Formula & Space group & Case & experiment & Method & Calculated electronic band gap [eV] \\
\hline
Hf$_{2}$CN$_{4}$ & P$\bar{3}$m1, no. 164 & (11$\bar{2}$0) surface, 7.0 Å film & - & mTASK & 3.45 \\
ordered Ba$_{0.5}$Ca$_{0.5}$As & P$\bar{6}$m2, no. 187 & (11$\bar{2}$0) surface, 9.4 Å film & - & PBEsol & 0.00 \\
scandium digermanide (ScGe$_{2}$) & Cmcm, no. 63 & (100) surface, 7.7 Å film & bulk ScGe2 (Cmcm): band gap = 0 eV (a metal, no gap) & HISS & 0.00 \\
ZrTiCoPd & P4mm, no. 99 & (110) surface, 6.3 Å film & - & HISS & 0.00 \\
VNbCSn & P$\bar{6}$m2, no. 187 & (11$\bar{2}$0) surface, 4.7 Å film & - & HSE06 & 0.00 \\
K$_{3}$BP$_{2}$ & C2/c, no. 15 & (110) surface, 18.5 Å film & - & HSE06 & 1.99 \\
RhPSe & P213 & - & - & PBEsol & 1.16 \\
HfFePtAl & F$\bar{4}$3m, no. 216 & (110) surface, 8.7 Å film & - & HSE06 & 0.00 \\